Computed values

Q: What does DFT-r2SCAN give for fcc titanium?
A: The V/N is 17.4 A^3/atom.
As measured, Ti (P63/mmc) has a volume of 17.66 Å³/atom (diffraction).

Q: What does MACE-MPA-0 (machine-learned potential) give for Ba$_3$SnTi$_2$O$_9$ (Cmmm)?
A: The V/N is 13.6 A^3/atom.

Q: What does DFT-PBEsol give for Ti$_3$Ni$_3$Al$_2$ (Pm) (uniaxial [001] strain of -2%)?
A: The V/N is 13.2 A^3/atom.

Q: What does GFN1-xTB (tight binding) give for graphite (C) (P63/mmc) (+0.5% biaxial strain in the (0001) plane)?
A: The V/N is 8.6 A^3/atom.
When unstrained C (P63/mmc) is measured, the volume is 8.82 Å³/atom (diffraction).